tetragonal BaScTi2O6 (P4/mmm) was studied in DFT-r2SCAN, where its formation energy equals -3.25 eV atom⁻¹. TaW7 (C2/m) was studied in DFT-r2SCAN, where its d_min(W–any atom) equals 2.745 angstrom. hexagonal Hf4AuHgC2 (P-6m2) was studied in WC, where its average DOS within approximately ±0.2 eV of the Fermi level equals 0.515 states/eV per atom. Within DFT-r2SCAN, O3-type NaCoO2 is found to have a V/N of 9.3 Å^3/atom. Co3Sn2S2 (R-3m) (-1.5% biaxial strain in the (10-10) plane, other dimensions held) was studied in DFT-PBEsol (remark: doubtful: the smearing may have much effect on the result), where its total magnetic moment per atom equals 0.13 μB/atom. In experiments on unstrained Co3Sn2S2 (R-3m), the saturation moment per atom is 0.1243 μB (powder, magnetisation). Mg3BN3 (P4/mmm) was studied in SOGGA11, where its Hill shear modulus equals 42.40 GPa, its VRH-averaged elastic modulus E equals 113.4 GPa, its C11 equals 259.9 GPa, its C12 equals 31.95 GPa, its C13 equals 51.60 GPa and its C33 equals 258.9 GPa. Within DFT-HSE06, BaZnO2 (P3121) (+2% uniaxial strain along [0001], other dimensions held) is found to have a calculated minimum direct band gap of 3.860 eV, an elastic strain energy of 2.422 meV per atom and an axial stress under uniaxial loading (tensile positive) of 2.516 GPa. rhombohedral YCo2NiGa4 (R-3m) was studied in DFT-r2SCAN, where its V/N equals 14.9 Å^3/atom.